Calculated properties

L12 FeNi3 [Pm-3m] was studied in MS2, where its formation energy per atom equals -0.10 eV per atom. Within r²SCAN+D3, monoclinic Cl3Y [#12] is found to have a formation energy per atom of -2.68 eV per atom. Measurements on Cl3Y (C2/m) find a formation enthalpy of -1000 kJ/mol (single crystal, 298 K). Within PBE0, Mn3Al2Si3O12 [Ia-3d] is found to have a formation energy per atom of -2.73 eV per atom. Experiment gives it a formation enthalpy of -5695 kJ/mol (polycrystal). Within optB86b-vdW, tetragonal AuHf2 [#139] is found to have a formation energy per atom of -0.46 eV per atom. cubic Co3O4 was studied in rVV10, where its formation energy per atom equals -1.23 eV per atom. As measured, it has a formation enthalpy of -891 kJ/mol. Within revPBE+D3, B2 RuAl [Pm-3m] is found to have a formation energy per atom of -0.70 eV per atom. Measurements on RuAl (Pm-3m) find a formation enthalpy of -124.1 kJ/mol (powder, direct synthesis calorimetry). hexagonal In3Lu5 [#193] was studied in PET-MAD (a learned potential that was trained on r²SCAN), at its own relaxed structure and not DFT's, where its formation energy per atom equals -0.46 eV per atom. Within DFT-PBEsol, DyFeO3 orthoferrite is found to have a formation energy per atom of -2.50 eV per atom. When it is measured, the formation enthalpy is -1379 kJ/mol (compiled experimental thermochemistry). Al2W3O12 [Pbcn] was studied in r²SCAN, corrected for spin-orbit coupling, where its formation energy per atom equals -2.58 eV per atom. Within DFT-PBE, AgInTe2 [I-42d] is found to have a formation energy per atom of -0.29 eV per atom. Experiment gives it a formation enthalpy of -115 kJ/mol (at 298 K, by electromotive force measurements). YAG (Al5O12Y3) was studied in LAK, where its formation energy per atom equals -3.56 eV per atom. In experiments on it, the formation enthalpy is -7177 kJ/mol (298 K, calorimetry). Within MS2, anti-ReO3 Cu3N is found to have a formation energy per atom of 0.38 eV per atom. In experiments on it, the formation enthalpy is 17.8 kcal/mol (298 K).